DFT results

Formula	Symmetry	Case	lab value	Functional	Remark	Result
CrIr2Rh	P4/mmm	neutral Ir-on-Cr antisite, 32-atom cell, from the pure elements	-	BEEF-vdW	doubtful: it includes the strain energy of another functional's geometry	formation energy 1.13 eV
CaLaGeSn	C2, No. 5	-	-	r2SCAN	-	density of states within about 0.4 eV of the Fermi level 0.566 states/eV per atom
uranyl oxide	P212121, No. 19	-	UO3 (P21): band gap = 2.17 eV (experimental value quoted from Idriss)	sX-LDA	-	calculated smallest direct gap 3.809 eV
La2Pd4InGe3	P-4m2	-	-	PBEsol+DMFT	-	largest lasting moment of a d shell in the paramagnet 0.018 μB; largest instantaneous moment of a d shell 0.770 μB